[PBE+D3] Ga3Al2P2Sb3 (Imm2): longitudinal speed of sound in a polycrystal = 4.911 km/s, transverse speed of sound in a polycrystal = 2.864 km/s, elastic Debye temperature = 320.2 K
[AM05] MnPd2Sb (P4/mmm), spins ferromagnetic (remark: doubtful: it includes the strain energy of another functional's geometry): energy of formation = -0.2 eV per atom
[GW (G0W0@PBE)] alpha-boron (R-3m), +2.4% shear strain between [1-100] and [0001]: calculated smallest direct gap = 2.252 eV [experiment: B (amorphous): smallest direct gap = 1.38 eV (film, from spectral dependence of imaginary permittivity, optical constants)]
[r2SCAN meta-GGA] 2H-Si0.5Ge0.5, +2% uniaxial strain along [1-100], other dimensions held: energy relative to the unstrained cell = 4.640 meV/atom, uniaxial stress, positive in tension = 3.438 GPa
[DFT-LDA] Ca2ZrTiO6 (Fm-3m) (remark: doubtful: it includes the strain energy of another functional's geometry): energy of formation = -3.5 eV per atom
[DFT (PBE)] face-centered cubic lanthanum: elastic constant C44 = 20.12 GPa, Poisson's ratio (Hill average) = 0.246, longitudinal speed of sound in a polycrystal = 2.686 km/s, transverse speed of sound in a polycrystal = 1.558 km/s, elastic Debye temperature = 155.1 K [experiment: C44 = 18 GPa (fcc), Poisson's ratio = 0.28 (fcc, polycrystal, derived from measured elastic moduli), Debye temperature = 132 K (fcc); La (hexagonal, P63/mmc): longitudinal speed of sound = 2770 m/s (293 K); La (α, P63/mmc): transverse speed of sound = 1540 m/s]
[DFT-LDA] TlScS2 (P63/mmc), +2% biaxial strain in the (0001) plane: energy relative to the unstrained cell = 6.078 meV/atom, mean in-plane stress, positive in tension = 2.200 GPa
[DFT (PBEsol)] BaSr2Sn3O9 (P4/mmm), +0.8% biaxial strain in the (001) plane: lattice constant a = 4.117 Å, lattice constant c = 12.20 Å, density = 6.527 g/cm³, mean distance to the nearest neighbour = 2.210 Å, shortest distance from Sr to its first shell of neighbours = 2.867 Å, longest distance from Sr to its first shell of neighbours = 2.911 Å
[r2SCAN meta-GGA] Co2NiCu2 (P3m1), +1.5% uniaxial strain along [0001]: net moment = 0.9 μB per atom
[DFT (PBEsol)] NaSbTe2 (R-3m): calculated band gap = 0.7 eV [experiment: NaSbTe2 (alloy, Fm-3m): band gap = 0.47 eV]
[DFT (PBEsol)] Ru6AgNi (P-6m2): energy of formation = 0.4 eV per atom
[DFT (PBEsol)] ordered Ge0.75Si0.25 (P3m1), -2.25% biaxial strain in the (0001) plane: lattice constant a = 3.876 Å, lattice constant c = 13.12 Å, density = 4.784 g/cm³, mean distance to the nearest neighbour = 2.394 Å, shortest distance from Ge to its first shell of neighbours = 2.399 Å, longest distance from Ge to its first shell of neighbours = 2.460 Å
[HSE06@PBE] Cd2In3GaO8 (R-3m): calculated smallest direct gap = 2.369 eV
[DFT (PBEsol)] AgZn2InTe4 (I-42m): energy of formation = -0.3 eV per atom
[PET-OMat-S (machine-learned potential)] Li2HgPb (P63/mmc), on the lattice of Li2MgPb: lowest optical phonon at the zone centre (negative if imaginary) = -63.79 cm⁻¹
[WC] Ga3PAs2 (P3m1): volume = 22 Å³ per atom
[DFT (PBEsol)] ordered PbS0.5Se0.5 (P4/nmm), -2.4% uniaxial strain along [001]: uniaxial stress, positive in tension = -4.005 GPa
[r2SCAN+rVV10] Sn2WMoSe8 (Imm2), -2.4% uniaxial strain along [001]: lattice constant a = 3.558 Å, lattice constant b = 25.87 Å, lattice constant c = 5.978 Å, density = 6.934 g/cm³, mean distance to the nearest neighbour = 2.613 Å, shortest distance from Mo to its first shell of neighbours = 2.574 Å
[DFT (PBE)] NbNO (I41md) (remark: without LO-TO splitting): top optical phonon = 766 cm⁻¹
[vdW-DF2] ordered CoSi0.5Ge0.5 (P4/mmm): calculated band gap = 0.0 eV
[r2SCAN meta-GGA] delta-AuSn (P63/mmc), +1% uniaxial strain along [11-20] (remark: without LO-TO splitting): top optical phonon = 155 cm⁻¹
[optB88-vdW] MoN (molybdenum mononitride) (I4/mmm): density of states within about 0.2 eV of the Fermi level = 0.489 states/eV per atom, energy relative to the NiAs type structure = 256.3 meV/atom
[r2SCAN+D3(BJ)] ScIn2GaO6 (R3): elastic Debye temperature = 518.9 K
[DFT (PBEsol)] Co2Al5 (P63/mmc), +3% biaxial strain in the (0001) plane, other dimensions held: density of states within about 0.4 eV of the Fermi level = 0.323 states/eV per atom, energy relative to the unstrained cell = 23.70 meV/atom, mean in-plane stress, positive in tension = 8.847 GPa